{"formula": "cubic SnK4S4", "sg": "P-43m", "xc": "PBE0@PBE", "calculated energy gap [eV]": 3.5}
{"formula": "GaAl5Sb6", "sg": "Pm", "xc": "PET-OMAD-S (machine-learned potential)", "average volume per atom [A^3/atom]": 29}
{"formula": "orthorhombic ordered Sn0.5Ge0.5O2", "sg": "Pmmm", "xc": "MACE-MPA-0 (machine-learned potential)", "average volume per atom [A^3/atom]": 11}
{"formula": "infinite-layer CuCaO2", "xc": "SevenNet-0 (machine-learned potential)", "average volume per atom [A^3/atom]": 12}
{"formula": "NaCrSe2", "sg": "R-3m", "case": "+2% biaxial strain in the (0001) plane", "xc": "mBJ", "maximum local spin moment [μ_B]": 2.870, "experiment": "unstrained NaCrSe2 (R-3m): ordered moment 2.3 μB (for Cr, neutron diffraction)"}
{"formula": "orthorhombic titanium orthosilicate", "sg": "Cmmm", "case": "+3% (001) biaxial strain, out-of-plane dimension fixed", "xc": "rigid-ion Morse (force field)", "wavenumber of the lowest-lying optical phonon at the Brillouin zone centre (negative if imaginary) [1/cm]": -78.26}
{"formula": "anatase titania", "case": "-1% biaxial strain parallel to (001)", "xc": "GGA-PBEsol", "wavenumber of the lowest-lying optical phonon at the Brillouin zone centre (negative if imaginary) [1/cm]": 155.5, "mean electronic dielectric constant ε_∞": 6.672, "n_∞ (orientational average)": 2.583, "optical birefringence (extraordinary minus ordinary)": -0.121, "experiment": "unstrained TiO2 (anatase, I41/amd): electronic permittivity 6.25 (at 600 nm), refractive index 2.554 (at 589 nm), size of the birefringence 0.0732 (at 589 nm, 298 K)"}
{"formula": "orthorhombic zinc metasilicate", "sg": "Pbcm", "xc": "SevenNet-l3i5 (machine-learned potential)", "maximum zone-centre phonon frequency ω_max of the modelled cell [1/cm]": 1140}
{"formula": "NiPS3", "sg": "C2/m", "xc": "r2SCAN+rVV10", "harmonic mean of the directional hole effective masses [mₑ]": 1.005, "maximum local spin moment [μ_B]": 1.356, "experiment": "ordered moment 1.05 μB (for Ni, by neutron diffraction)"}
{"formula": "lead dichloride", "case": "two-dimensional crystal, uniaxial strain of +1% parallel to the shortest primitive vector, no Poisson relaxation", "xc": "RPBE", "CBM depth below vacuum [eV]": 4.2}
{"formula": "Ti5HfCN5", "sg": "Cm", "case": "+1% uniaxial strain along [100], other dimensions held", "xc": "BLYP", "calculated energy gap [eV]": 0.0}
{"formula": "trigonal Zn3CdMg2O6", "sg": "P3m1", "case": "+1% biaxial strain parallel to (0001)", "xc": "GGA-PBE", "harmonic mean of the directional hole effective masses [mₑ]": 0.776, "energy relative to the unstrained structure [meV/atom]": 1.286, "average in-plane stress (tensile positive) [GPa]": 1.689}
{"formula": "cubic Cd4TeO7", "sg": "F-43m", "xc": "SevenNet-l3i5 (machine-learned potential)", "average volume per atom [A^3/atom]": 17}
{"formula": "hexagonal TaScN2", "sg": "P63/mmc", "case": "strained +1.5% in shear between [11-20] and [0001]", "xc": "revTPSS", "electronic density of states near the Fermi level (within about 0.2 eV) [states/eV per atom]": 0.015}
{"formula": "tetragonal InHgCs2Br6", "sg": "P4/mmm", "xc": "SevenNet-l3i5 (machine-learned potential)", "average volume per atom [A^3/atom]": 37}
{"formula": "hexagonal SnCu3", "sg": "P63/mmc", "case": "-3% biaxial strain parallel to (0001)", "xc": "LDA", "a-axis length [Å]": 5.269, "c-axis lattice parameter [Å]": 4.315, "ρ [g cm⁻³]": 9.904, "mean nearest-neighbour distance [Å]": 2.537, "minimum distance from Cu to its nearest neighbors [Å]": 2.504, "largest Cu–ligand distance in the first coordination shell [Å]": 2.765, "experiment": "unstrained SnCu3 (orthorhombic Cu3Ti type, Pmmn): density 8.9 g/cm³"}